Simulation summary

MACE-MPA-0 (machine-learned potential) predicts that TiSi5N8 (I-4) has a formation energy of -1.0 eV per atom.
PBEsol predicts that IrPtAl₂ (#123) has a formation energy of -0.9 eV per atom.
PBEsol gives alpha-MgSO₄ a lowest optical phonon at the zone centre (negative if imaginary) of 102.4 cm⁻¹, a mean electronic relative permittivity of 2.500 and a long-wavelength refractive index (mean over directions) of 1.581. Measurements on it find a refractive index of 1.56 (orthorhombic, at 589 nm, single value).
r2SCAN predicts that IrPt₃Si₄ (#6) has a formation energy of -0.7 eV per atom.
r2SCAN predicts that PbB₂SiO₆ (#148) (remark: doubtful: it includes the strain energy of another functional's geometry) has a formation energy of -2.5 eV per atom.
r2SCAN gives SiPN₃ (#38) a lowest optical phonon at the zone centre (negative if imaginary) of 53.75 cm⁻¹, a mean electronic relative permittivity of 4.046 and a long-wavelength refractive index (mean over directions) of 2.011.
SevenNet-l3i5 (machine-learned potential) predicts that TiTaO₄ (#36) has a formation energy of -2.7 eV per atom.
BLYP gives Mo₃P (#121) (+1.6% uniaxial strain parallel to [100]) a calculated band gap of 0.0 eV. Experimentally, unstrained Mo3P (I-42m) has a band gap of 0 eV (a metal, no gap).
PBEsol predicts that LaLuO₃ (#156) (remark: doubtful) has a shortest distance from Lu to its first shell of neighbours of 2.117 Å.
LDA predicts that ordered In₀.₆Ga₀.₄P (#160) has a volume of 23 Å³ per atom.
r2SCAN predicts that cubic BaF2 (Fm-3m) has a volume of 20 Å³ per atom. Measurements on it find a volume of 19.86 Å³/atom (diffraction).
PET-OMat-S (machine-learned potential) predicts that RhAgCd₂ (#225) has a formation energy of -0.1 eV per atom.
PBEsol predicts that Suzuki phase Li₆MgF₈ (+2% biaxial strain parallel to (110), zero out-of-plane strain) has an energy relative to the unstrained cell of 3.027 meV/atom and a mean in-plane stress, positive in tension of 2.615 GPa.
LDA gives SF4 (P212121) (remark: doubtful) a mean electron effective mass of 5.02 electron masses.
SevenNet-0 (machine-learned potential) gives Sr₂ZrNbO₆ (#12) a lowest optical phonon at the zone centre (negative if imaginary) of 64.70 cm⁻¹.
r2SCAN gives TiMoS₃ (#11) a density of states within about 0.2 eV of the Fermi level of 0.366 states/eV per atom.